First-principles data

At the LDA+U level, rhodochrosite (MnCO3) in R-3c (-1.5% biaxial strain in the (10-10) plane) shows an effective mass of electrons of 1.21 mₑ.
At the rev-vdW-DF2 level, trigonal ordered MoSe0.5Te1.5 in #156 shows an effective mass of electrons of 0.51 mₑ.
According to GGA-PBE, orthorhombic WSnO5 in #31 has an effective mass of electrons of 0.74 mₑ.
At the WC level, MgZnO2 in P3m1 (+1% biaxial strain in the (0001) plane) shows an effective mass of electrons of 0.24 mₑ.
At the optB88-vdW level, tetragonal TiZrBa2O6 in #123 (-0.75% equibiaxial strain in (001)) shows an effective mass of electrons of 0.65 mₑ.
At the r2SCAN+D3(BJ) level, sulvanite-type TaCu3Se4 in #215 (+0.8% [111] uniaxial strain) shows an effective mass of electrons of 1.04 mₑ.
At the GGA-PBEsol level, cubic NbSnBaKO6 in #216 shows an effective mass of electrons of 0.37 mₑ.
At the PBE+D3(BJ) level, hexagonal ordered W0.5Mo0.5O2 in #187 (-3% equibiaxial strain in (0001)) shows an effective mass of electrons of 0.69 mₑ.
According to GGA-PBE, Al4MgZnO8 in F-43m (-1% biaxial strain in the (111) plane) has an effective mass of electrons of 0.36 mₑ.
According to GGA-PBE, trigonal Zn3S2Se in #156 (+1.2% equibiaxial strain in (11-20)) has an effective mass of electrons of 0.14 mₑ.
At the SCC-DFTB (tight binding) level, 2H-Si (+1% biaxial (10-10) strain at constant perpendicular cell length) shows an effective mass of electrons of 0.09 mₑ. When unstrained Si (Fd-3m) is measured, the electron mass is 0.191 mₑ (the transverse mass).
At the PW91 level, rhombohedral BiNaS2 in #166 (+1.6% equibiaxial strain in (0001)) shows an effective mass of electrons of 0.25 mₑ.